DFT results

## tetragonal ScHfPd6 (P4/mmm), Cu on the Pd site (next to 8 Pd and 4 Sc), 1 in every 24 substituted
r²SCAN+rVV10 results
remark: doubtful
electronic DOS in a window of about ±0.4 eV centered on the Fermi energy: 0.181 states/eV per atom

## tetragonal SrMg6Sn2 (P4/mmm), Sb on the Sn site, 1 in every 8 substituted
DFT-r2SCAN results
remark: doubtful
electronic DOS in a window of about ±0.4 eV centered on the Fermi energy: 0.337 states/eV per atom

## tetragonal LaRhSiN (P4/nmm), neutral La monovacancy, periodic cell with 32 atoms
DFT-PBEsol results
electronic DOS in a window of about ±0.4 eV centered on the Fermi energy: 0.343 states/eV per atom

## tetragonal CoPd5As (P4/mmm), neutral antisite Pd on the As sublattice, periodic cell with 28 atoms
DFT-r2SCAN results
electronic DOS in a window of about ±0.4 eV centered on the Fermi energy: 0.633 states/eV per atom
net spin magnetization integrated over the cell: 0.000 μ_B
largest atomic spin magnetic moment: 2.412 μ_B

## tetragonal WFeCo2 (P4/mmm), Au on the Fe site, 1 in every 8 substituted
MS-PBEl results
electronic DOS in a window of about ±0.4 eV centered on the Fermi energy: 0.704 states/eV per atom

## trigonal V2PdAgS4 (P-3m1), neutral antisite Pd on the Ag sublattice, periodic cell with 32 atoms
v2-sregTM results
electronic DOS in a window of about ±0.4 eV centered on the Fermi energy: 0.492 states/eV per atom

## tetragonal Ir2AuZn3 (P4/mmm), In on the Zn site (next to 4 Au, 4 Ir and 6 Zn), 1 in every 12 substituted
DFT-HSE06 results
electronic DOS in a window of about ±0.4 eV centered on the Fermi energy: 0.185 states/eV per atom

## rhombohedral Ti2Nb2C3N (R-3m), Hf on the Ti site, 1 in every 8 substituted
DFT-PBEsol results
electronic DOS in a window of about ±0.4 eV centered on the Fermi energy: 0.341 states/eV per atom

## Pd2Si (P31m), Co substituting for Pd (4-fold site), 1 in 18
r²SCAN+rVV10 results
electronic DOS in a window of about ±0.4 eV centered on the Fermi energy: 0.282 states/eV per atom

## rhombohedral Li8TaO6 (R-3)
DFT-HSE06 results
electronic DOS in a window of about ±0.4 eV centered on the Fermi energy: 0.268 states/eV per atom

## hexagonal WAl5 (P6_322), Hg on the Al site (site 1 of 3), 1 in every 30 substituted
HISS results
electronic DOS in a window of about ±0.4 eV centered on the Fermi energy: 0.140 states/eV per atom

## orthorhombic HfCo6Ga5 (Cmmm)
DFT-PBEsol results
electronic DOS in a window of about ±0.4 eV centered on the Fermi energy: 0.606 states/eV per atom
spin polarization around the Fermi energy: 11.70 %
G_Hill: 58.57 GPa
modulus of elasticity (Hill average): 159.5 GPa
largest atomic spin magnetic moment: 0.297 μ_B
Voigt-Reuss-Hill Poisson ratio ν_VRH: 0.362

## tetragonal LaRhAl5 (P4/mmm), Ga on the Al site (3-fold site), 1 in every 20 substituted
DFT-PBEsol results
electronic DOS in a window of about ±0.4 eV centered on the Fermi energy: 0.301 states/eV per atom

## 4Hb-TaS2 (P63/mmc), I substituting for S (site 1 of 2), 1 in 24
HSE12 results
electronic DOS in a window of about ±0.4 eV centered on the Fermi energy: 0.417 states/eV per atom

## cubic Ti2Ni (Fd-3m), Ir on the Ni site, 1 in every 8 substituted
DFT (LDA) results
electronic DOS in a window of about ±0.4 eV centered on the Fermi energy: 1.399 states/eV per atom

## ScFeZn4 (F-43m), neutral Zn-on-Fe antisite, 24-atom cell
DFT-PBEsol results
electronic DOS in a window of about ±0.4 eV centered on the Fermi energy: 0.321 states/eV per atom
spin polarization around the Fermi energy: -32.75 %
net spin magnetization integrated over the cell: 0.392 μ_B
largest atomic spin magnetic moment: 0.474 μ_B

## trigonal YCu3P2 (P-3m1), Zn on the Cu site (7-fold site), with 8.33% zinc
DFT-HSE06 results
remark: doubtful: the cells may differ in a second way, such as a distortion that only some of them made, so their differences needn't come from the stated change
electronic DOS in a window of about ±0.4 eV centered on the Fermi energy: 0.163 states/eV per atom

## V5Si3 (P63/mcm), Ti substituting for V (15-fold site), 1 in 20
DFT-PBEsol results
electronic DOS in a window of about ±0.4 eV centered on the Fermi energy: 0.822 states/eV per atom
largest atomic spin magnetic moment: 0.000 μ_B

## tetragonal Ti2Pd9Ge (P4/mmm)
r²SCAN+D3(BJ) results
electronic DOS in a window of about ±0.4 eV centered on the Fermi energy: 0.302 states/eV per atom

## Ta3GaC (Cmcm), Hf substituting for Ta (15-fold site), 1 in 18
DFT-HSE06 results
electronic DOS in a window of about ±0.4 eV centered on the Fermi energy: 0.300 states/eV per atom

## orthorhombic Pd3Bi (Pmma), neutral Pd monovacancy (site 3 of 4), periodic cell with 32 atoms
HISS results
electronic DOS in a window of about ±0.4 eV centered on the Fermi energy: 0.351 states/eV per atom

## orthorhombic Ru7IrSi8 (Fmmm), neutral Ru monovacancy (site 3 of 3), periodic cell with 32 atoms
DFT-HSE06 results
remark: doubtful
electronic DOS in a window of about ±0.4 eV centered on the Fermi energy: 0.129 states/eV per atom

## hexagonal TiPdGe (P-62m), Nb on the Pd site, with 11.1% niobium
DFT-PBEsol results
electronic DOS in a window of about ±0.4 eV centered on the Fermi energy: 0.599 states/eV per atom

## γ′-trinickel aluminide (Pm-3m)
DFT-HSE06 results
electronic DOS in a window of about ±0.4 eV centered on the Fermi energy: 0.239 states/eV per atom
spin polarization around the Fermi energy: 5.41 %
largest atomic spin magnetic moment: 0.522 μ_B
expt.: ordered moment 0.075 μB (cubic Cu3Au type (L1_2), for Ni, magnetisation)